Calculated properties

Calculations on ZnCdSe2 (P3m1) (1 + 1 superlattice) with r2SCAN yield a calculated density of 5.421 g/cm3, an average nearest-neighbor distance of 2.506 Å, a cell parameter a of 4.153 Å, a lattice constant c of 6.884 Å, an avg. distance from Cd to its 4 NNs of 2.622 Å and an avg. distance from Zn to its 4 NNs of 2.496 Å.
With r2SCAN, we obtain for Al₃CuNiPdZr₃ (P-6, no. 174) a calculated density of 6.456 g/cm3, an average nearest-neighbor distance of 2.599 Å, a cell parameter a of 6.654 Å, a lattice constant c of 3.912 Å and an average distance from the Pd site to its 9 nearest neighbors of 2.757 Å.
Calculations on CdMnTe₂ (Pmm2, no. 25) with AK13 (remark: not the ground state) yield a net magnetic moment μ of 1.25 μ_B/atom.
With r2SCAN, we obtain for CrV₄W (P4/mmm, no. 123) a D(E) averaged from about 0.4 eV below to about 0.4 eV above EF of 1.180 states/eV per atom and a highest Γ-point phonon frequency of the simulation cell of 294.2 cm-1.
With PBEsol+D3, we obtain for BiGa₄P₃ (P-43m, no. 215) an atomic volume of 22.6 Å³ per atom.
Calculations on In4AlN2Sb3 (R3m) with MS0 (remark: doubtful) yield a D(E) averaged from about 0.2 eV below to about 0.2 eV above EF of 0.177 states/eV per atom.
With LDA+U, we obtain for Mg₃Se₂Te₂Zn (R3m, no. 160) a computed Eg of 1.36 eV.
With N12, we obtain for Cl₅Cs₂GeI (I4mm, no. 107) a computed direct band gap of 1.433 eV.
Calculations on zinc-blende GaN (F-43m) (+1.5% uniaxial strain along [111]) with GFN1-xTB (tight binding) yield an E_strained − E_unstrained of 1.514 meV per atom and an applied uniaxial stress (σ > 0 for tension) of 2.478 GPa.
With PBEsol, we obtain for RbNa2P (Fm-3m) an incompressibility of 24 GPa.
With vdW-DF2, we obtain for MnIr2Al (Fm-3m) (on the lattice of MnCo2Al) a net magnetic moment μ of 1.00 μ_B/atom.
Calculations on strontium carbonate (R32, no. 155) with HSE06 yield an atomic volume of 14.6 Å³ per atom. As measured, SrCO3 (Pnma) has a volume of 12.95 Å³/atom (diffraction).